First-principles data

We ran PET-OMAD-S (machine-learned potential) on Cd5Se2Te3 in Cm and found that its average volume per atom is 31.7 Å^3/atom. When ThB12 in Fm-3m is calculated with CHGNet 0.3.0 (machine-learned potential), the average volume per atom is 8.4 Å^3/atom. When HgZn3S4 in P3m1 is calculated with GGA-PBEsol, the average volume per atom is 20.7 Å^3/atom. When cubic SrWO₃ is calculated with r²SCAN, the average volume per atom is 12.7 Å^3/atom. When tetragonal Cs₄SnPbCl₁₂ (cesium tin lead chloride) in P4/mmm, No. 123 is calculated with PET-MAD-S 1.6 (machine-learned potential), the average volume per atom is 32.2 Å^3/atom. When La2Br3I3 in P-6 is calculated with MACE-MPA-0 (machine-learned potential), the average volume per atom is 36.6 Å^3/atom. We ran GGA-PBEsol on 6H-ZnSe in P63mc (-1.5% uniaxial strain along [1-100]) and found that its average volume per atom is 22.2 Å^3/atom. Measurements on unstrained ZnSe (F-43m) find a volume of 22.55 Å³/atom (diffraction). We ran DFT-LDA on cubic perovskite SrRuO₃ (remark: not the ground state; doubtful) and found that its average volume per atom is 11.7 Å^3/atom. Experiment gives SrRuO3 (Pnma) a volume of 12.08 Å³/atom (diffraction). When trigonal BiSbTe₂ in P3m1, No. 156 ((0001) plane strained biaxially by +2.4%) is calculated with SevenNet-l3i5+D3(BJ) (machine-learned potential), the average volume per atom is 33.0 Å^3/atom. We ran GGA-PBEsol on orthorhombic WMoN₂ (tungsten molybdenum nitride) in Pmm2, No. 25 (uniaxially strained by -1.2% along [001]) and found that its average volume per atom is 10.0 Å^3/atom. When LaScO3 in P3m1 is calculated with WC, the average volume per atom is 13.6 Å^3/atom. Experiment gives LaScO3 (Pnma) a volume of 13.31 Å³/atom (diffraction). We ran SevenNet-l3i5 (machine-learned potential) on AuCu5Sn6 in C2/m and found that its average volume per atom is 20.1 Å^3/atom.